First-principles data

- rhombohedral Ca2YSbO6 (R-3, No. 148): DD-r2SCANH with spin-orbit coupling calculated bandgap 7.21 eV
- monoclinic Be15CrO16 (Cm, No. 8): r2SCAN ρ 3.20 g cm⁻³, decomposition energy (negative if stable) 96 meV/atom, cohesion energy 6.13 eV per atom
- rhombohedral Ca3Al2O6 (R-3m, No. 166): r2SCAN+rVV10 energy separation to the next conduction band at the CBM 1.23 eV, minimum splitting between the top two valence bands near the VBM 0.17 eV, smallest principal effective mass of holes 1.47 mₑ, effective hole mass m_h* along the direction of largest mass 23.4 mₑ, absolute VBM offset between spin channels 0.00 eV, separation ΔE between the top valence band and the next lower band at the hole band edge 0.28 eV
- orthorhombic Cu2ZnGeTe2S2 (Pmn2_1, No. 31): HSE06 with spin-orbit coupling HSE06 direct–fundamental gap difference including SOC 0.13 eV, HSE06 band gap reduction due to spin-orbit coupling 0.07 eV
- triclinic PbMg4Fe3P16O48 (P-1, No. 2): r2SCAN+U shear elastic modulus 38 GPa, Young's modulus 95 GPa
- Cu11Ga3 (Amm2), (051) surface: r2SCAN E_surf 1.40 J m⁻²
- tetragonal CaLa2Sb2 (I4/mmm, No. 139): r2SCAN ρ 5.54 g cm⁻³, decomposition energy (negative if stable) 31 meV/atom, cohesion energy 4.24 eV per atom, electronic DOS g(E_F) 0.52 per eV per atom
- B20 CoSi: LDA ΔH_f -0.77 eV per atom [experimental value: formation enthalpy = -100 kJ/mol, or -0.52 eV/atom (298 K)]
- tetragonal ThCu4Zn2 (I4/mmm, No. 139): r2SCAN ρ 9.71 g cm⁻³, decomposition energy (negative if stable) 3 meV/atom, cohesion energy 3.72 eV per atom, electronic DOS g(E_F) 0.39 per eV per atom
- orthorhombic Ag7CoCr8Zr8S32 (Fmm2, No. 42): r2SCAN calculated bandgap 0.10 eV
- cubic AlN (Fm-3m, No. 225), spin-restricted: r2SCAN calculated direct band gap 6.53 eV [experimental value: AlN (F-43m): smallest direct gap = 5.93 eV (film, spectroscopic ellipsometry)]
- Ca6MnN5 (P63/mcm): r2SCAN shear elastic modulus 42 GPa, Young's modulus 108 GPa
- Th5GeSb4 (I4/m): r2SCAN+rVV10 B_0 87 GPa
- Ti3Nb2MoB4 (Amm2): RPBE (remark: +1.02 eV and +1.10 eV on other faces) difference in adsorption energy (H minus OH) calculated with the RPBE functional 1.23 eV
- rhombohedral Ag2Ta4O11 (R-3c, No. 167): an optimally tuned hybrid with spin-orbit coupling calculated bandgap 5.69 eV [experimental value: band gap = 3.9 eV (powder)]
- cubic NiMn2S4 (Fd-3m, No. 227): r2SCAN calculated bandgap 0.00 eV
- rhombohedral Sn3Te4 (R-3m, No. 166), elements: metals: r2SCAN E_form of the lowest-energy stoichiometric antisite pair 1.14 eV
- trigonal Ti2NbO6 (P-31m, No. 162): r2SCAN volume per atom 10.6 Å^3/atom
- orthorhombic SrZrSe3 (Pnma, No. 62): HSE06 calculated bandgap 0.83 eV
- BiMnVO5 (P-1): r2SCAN+U ρ 5.80 g cm⁻³, decomposition energy (negative if stable) -20 meV/atom
- hexagonal SrNi3Ge2 (P6_3/mmc, No. 194): r2SCAN ρ 6.83 g cm⁻³, decomposition energy (negative if stable) 5 meV/atom, cohesion energy 4.36 eV per atom, electronic DOS g(E_F) 0.43 per eV per atom
- (131)-oriented orthorhombic LaSnBi surface (Cmcm, No. 63): r2SCAN+rVV10 work function φ 3.77 eV
- CaMgZn (Amm2), (110) surface: r2SCAN E_surf 0.75 J m⁻²
- rhombohedral MgHfN2 (R-3m, No. 166): r2SCAN volume per atom 11.2 Å^3/atom
- tetragonal ordered Zr0.2Ti0.8Be (P4/mmm, No. 123): r2SCAN+rVV10 ΔH_f -0.14 eV per atom
- hexagonal Ti3Se4 (P6_3/m, No. 176): r2SCAN largest local moment 0.60 μB, μ_0M_s 0.00 T, abs(P(E_F)) 9 %, energy by which FM order is favored over the best competing order -5 meV per magnetic atom
- Hf3ZrN4 (Pm-3m): r2SCAN shear elastic modulus 165 GPa, Young's modulus 413 GPa
- cubic Mg7Sc16VO32 (P-43m, No. 215): r2SCAN0 calculated bandgap 3.34 eV
- LaVGe3 (P63/mmc): r2SCAN+rVV10 largest local moment 1.53 μB, μ_0M_s 0.00 T, abs(P(E_F)) 0.00 %, energy by which FM order is favored over the best competing order -129 meV per magnetic atom
- BiBO3 (P21/c): G₀W₀@r2SCAN (with r2SCAN's spin-orbit coupling added) calculated direct bandgap E_g,dir (G0W0 with SOC) 4.77 eV, calculated difference between the direct and fundamental band gaps (G0W0+SOC) 0.10 eV
- (151)-oriented monoclinic Nb10C7 surface (C2/m, No. 12): r2SCAN r2SCAN-calculated hydrogen adsorption energy ΔE_H -1.19 eV
- tetragonal PtGaSn (P4/nmm, No. 129): r2SCAN+rVV10 magnetization M 0.00 μB per atom